| Compound | Symmetry | System | Method | Remark | Result | experiment |
|---|---|---|---|---|---|---|
| TiWO<sub>4</sub> | Cmmm, orthorhombic | 1/1 SL | r2SCAN | - | density of states within about 0.4 eV of the Fermi level 0.550 states/eV per atom | - |
| Si6GeCSn4 | P-4m2 | 1 + 1 superlattice | SCAN | - | theoretical band gap 0.00 eV | - |
| Mg<sub>2</sub>Cu<sub>2</sub>SnSb | Pmn2<sub>1</sub>, orthorhombic | 2/2 SL | PBEsol | - | energy of formation -0.25 eV/atom | - |
| ZrSnSe<sub>4</sub> | P3m1, trigonal | - | PBE0 | - | theoretical band gap 1.70 eV | - |
| ordered Zr<sub>0.5</sub>Ti<sub>0.5</sub>Cl<sub>4</sub> | P2, monoclinic | 1/1 SL | PBE+D3(BJ) | doubtful | mean electron mass 5.57 m_e | - |
| IrPt<sub>2</sub>Cu<sub>3</sub> | P3m1, trigonal | - | PBEsol | - | theoretical band gap 0.00 eV | - |
| cobalt bromide | - | nanosheet, 2L, parallel, top-layer Br over bottom-layer Co | HSEsol | doubtful: the run may have ended in a false, metastable or unconverged electronic or spin state | ionization energy 7.29 eV | - |
| Li<sub>2</sub>Mg<sub>2</sub>BiAs | Pmm2, orthorhombic | 3/3 SL | PBEsol | - | volume 19.9 Å³/atom | - |
| TaVNb<sub>2</sub>N<sub>4</sub> | Pmm2, orthorhombic | 2/2 SL | PET-OMat-S (machine-learned potential) | - | volume 10.5 Å³/atom | - |
| cadmium(II) bromide | - | nanosheet | HSE06 | - | ionization energy 8.06 eV | - |
| L12 Ni<sub>3</sub>Pt | Pm-3m, cubic | - | PBE | - | density 12.63 g/cm³; mean distance to the nearest neighbour 2.584 Å; lattice constant a 3.654 Å; mean distance from Pt to its 12 nearest neighbours 2.584 Å | a = 3.65 Å (L1_2) |
| FePtNi<sub>2</sub> | P2/m, monoclinic | - | RPBE | - | density of states within about 0.4 eV of the Fermi level 1.045 states/eV per atom; spin polarisation near the Fermi level -62.73 %; largest spin moment on one atom 2.989 μB | - |
| ordered NiSi<sub>0.25</sub>Ge<sub>0.75</sub> | Pm, monoclinic | - | r2SCAN | - | density of states within about 0.4 eV of the Fermi level 0.288 states/eV per atom | - |
| Ta<sub>4</sub>Nb<sub>2</sub>C<sub>3</sub>N<sub>3</sub> | P-62m, hexagonal | 1/1 SL | PET-OMat-S (machine-learned potential) | - | bulk modulus 305 GPa | - |
| CdPbHg<sub>2</sub>Se<sub>4</sub> | P3m1, trigonal | 1/1 SL | PBE | - | hole mass (harmonic mean over directions) 0.233 m_e | - |
| PbGeSe2Te | - | sheet, two layers, turned 180°, Se over Se | r2SCAN+SOC | doubtful | work function 6.07 eV | - |
| CdHgZn2Se2Te2 | Pc | 2 + 2 superlattice | PET-OMat-S (machine-learned potential) | - | shear modulus (Hill average) 17.99 GPa; Young's modulus (Hill average) 47.21 GPa; Poisson's ratio (Hill average) 0.312; longitudinal speed of sound in a polycrystal 3.328 km/s; transverse speed of sound in a polycrystal 1.738 km/s; elastic Debye temperature 186.6 K | - |
| Sn2SiGeC4 | P3m1 | 3 + 3 superlattice | PBEsol+D3(BJ) | - | mean electron mass 0.38 m_e | - |
| Ti<sub>2</sub>TaAlC<sub>2</sub> | P6<sub>3</sub>/mmc, hexagonal | - | PBE | - | density of states within about 0.4 eV of the Fermi level 0.347 states/eV per atom | - |
| TiSeS | P-3m1, trigonal | 2/2 SL | r2SCAN+D3(BJ) | doubtful | density of states within about 0.4 eV of the Fermi level 0.206 states/eV per atom | - |
| ferroelectric LN | R3c, rhombohedral | - | PET-MAD-S 1.6+D3(BJ) (machine-learned potential) | - | volume 10.4 Å³/atom | volume = 10.62 Å³/atom (293 K, diffraction) |
| MgVAsP | P-6m2, hexagonal | 2/2 SL | PBE | - | volume 17.1 Å³/atom | - |
| cubic perovskite LAO | - | - | HSE06+D3(BJ) | - | theoretical band gap 4.90 eV | LaAlO3 (perovskite, R-3c): band gap = 5.6 eV |
| InGaAl4P2As4 | #25 | 1/1 superlattice | GFN1-xTB (tight binding) | - | elastic Debye temperature 308.6 K | - |